Computed values

Crystal & Space group & Method & a [Å] & Lattice parameter c [Å] & lab value \\
\hline
rhombohedral Ni$_3$S$_2$ (nickel subsulfide) & No. 155 & rVV10 & 5.780 & 7.172 & a = 5.748, c = 7.124 Å (X-ray powder diffraction with internal standard) \\